{"compound": "4H-silicon carbide", "system": "(0001)-plane biaxial strain: -1.6%", "lab value": "unstrained SiC (4H, P63mc): electronic permittivity = 6.56 (in the basal plane)", "method": "GGA-PBE", "frequency of the lowest Γ-point optical mode (negative values denote imaginary frequencies) [cm⁻¹]": 190.4, "average high-frequency dielectric constant": 7.068}
{"compound": "hexagonal Mg3ReH7", "space_group": "P63/mmc, no. 194", "method": "PET-OMAD-S+D3(BJ) (machine-learned potential)", "mean atomic volume [Å³ per atom]": 9.2}
{"compound": "VNiP", "space_group": "F-43m", "system": "+2.4% shear strain between [001] and [110]", "method": "GGA-PBEsol", "near-Fermi-level density of states (DOS, window half-width ≈ 0.2 eV) [states/eV per atom]": 0.874, "average band velocity magnitude at EF [10⁵ m/s]": 1.807, "spin polarization ratio near the Fermi energy [%]": 57.56, "max. atomic spin moment ms [Bohr magnetons]": 1.307, "energy relative to the unstrained structure [meV per atom]": 1.026, "shear stress τ [GPa]": 1.077}
{"compound": "MoNi", "space_group": "P-6m2", "method": "GGA-PBE", "near-Fermi-level density of states (DOS, window half-width ≈ 0.2 eV) [states/eV per atom]": 1.009, "average band velocity magnitude at EF [10⁵ m/s]": 4.234}
{"compound": "monoclinic IrNi3Si4", "space_group": "Pm, no. 6", "method": "DFT-LDA", "remark": "doubtful: it includes the strain energy of another functional's geometry", "formation enthalpy [eV/atom]": -0.62}
{"compound": "cubic perovskite lanthanum cobaltite", "system": "at 3 GPa", "lab value": "LaCoO3 (phase not stated): saturation moment per atom = 0.12 μB (10 K, tensile-strained epitaxial film on LSAT(110), magnetization curve)", "method": "PW91", "magnetic moment [μB per atom]": 0.26}
{"compound": "orthorhombic CaPbPBr", "space_group": "Pmm2, no. 25", "method": "HSE", "calculated lowest direct bandgap [eV]": 1.630}
{"compound": "orthorhombic In3NAs2", "space_group": "Imm2, no. 44", "method": "PW91", "mean atomic volume [Å³ per atom]": 24.1}
{"compound": "B2 ScPt", "space_group": "Pm-3m", "lab value": "volume = 17.45 Å³/atom (diffraction)", "method": "GGA-PBE", "mean atomic volume [Å³ per atom]": 18.0}
{"compound": "trigonal MoMnP2", "space_group": "P-3m1, no. 164", "method": "DFT-LDA", "near-Fermi-level density of states (DOS, window half-width ≈ 0.2 eV) [states/eV per atom]": 0.524, "average band velocity magnitude at EF [10⁵ m/s]": 3.660, "spin polarization ratio near the Fermi energy [%]": -2.86, "max. atomic spin moment ms [Bohr magnetons]": 1.457}
{"compound": "monoclinic SnGe4SiN8", "space_group": "Pm, no. 6", "system": "under uniaxial strain of -2.4% in the [100] direction", "method": "HSE06@PBE", "calculated bandgap energy [eV]": 3.36}
{"compound": "Sc3In2N5", "space_group": "I4/mmm", "system": "+1.5% biaxial strain in the (110) plane", "method": "GGA-PBE", "remark": "doubtful", "directionally averaged hole effective mass (harmonic mean) [m0]": 0.480}
{"compound": "rhombohedral In2GaAl2Sb5", "space_group": "R3m, no. 160", "method": "PBE+D3", "bulk modulus [GPa]": 47}
{"compound": "monoclinic Ge3C5", "space_group": "Cm, no. 8", "system": "at 6 GPa", "method": "GFN1-xTB (tight binding)", "mean atomic volume [Å³ per atom]": 12.2}
{"compound": "tetragonal ordered Sn0.5Ge0.5", "space_group": "I-4m2, no. 119", "method": "GGA-PBEsol", "near-Fermi-level density of states (DOS, window half-width ≈ 0.2 eV) [states/eV per atom]": 0.430, "average band velocity magnitude at EF [10⁵ m/s]": 12.36}
{"compound": "orthorhombic Ca2AgSn", "space_group": "Amm2, no. 38", "system": "uniaxial ε_[001] = -2.4%, ε⊥ = 0", "method": "GGA-PBE", "near-Fermi-level density of states (DOS, window half-width ≈ 0.2 eV) [states/eV per atom]": 0.499}
{"compound": "orthorhombic CsGdMnSe3", "space_group": "Cmcm, no. 63", "method": "PBE+U", "magnetic moment [μB per atom]": 0.00}
{"compound": "Ba2LaCu2BiO7", "space_group": "Pmm2", "method": "GGA-PBEsol", "remark": "doubtful", "near-Fermi-level density of states (DOS, window half-width ≈ 0.4 eV) [states/eV per atom]": 0.198}
{"compound": "monoclinic Ge4SSeTe2", "space_group": "Pm, no. 6", "method": "rev-vdW-DF2", "calculated lowest direct bandgap [eV]": 0.542}
{"compound": "orthorhombic FeNi7", "space_group": "Cmmm, no. 65", "method": "PET-OMat-S (machine-learned potential)", "frequency of the lowest Γ-point optical mode (negative values denote imaginary frequencies) [cm⁻¹]": 139.4}
{"compound": "trigonal GaAl2", "space_group": "P-3m1, no. 164", "method": "vdW-DF2", "remark": "doubtful: the k-mesh, or the interpolation on it, may be too coarse", "near-Fermi-level density of states (DOS, window half-width ≈ 0.2 eV) [states/eV per atom]": 0.385}
{"compound": "trigonal Sn3GeSi2", "space_group": "P3m1, no. 156", "system": "(10-10)-plane biaxial strain: +0.5%", "method": "GFN1-xTB (tight binding)", "energy relative to the unstrained structure [meV per atom]": 0.414, "average of the two in-plane principal stresses (tension taken as positive) [GPa]": 0.484}
{"compound": "rhombohedral HfSi2N4", "space_group": "R3m, no. 160", "system": "lattice fixed to that of GeSi2N4", "method": "HSE", "calculated bandgap energy [eV]": 3.47}
{"compound": "CuSe", "space_group": "P4/nmm", "method": "TPSS", "remark": "doubtful: it includes the strain energy of another functional's geometry", "E − E(P63/mmc) [meV per atom]": -8.03}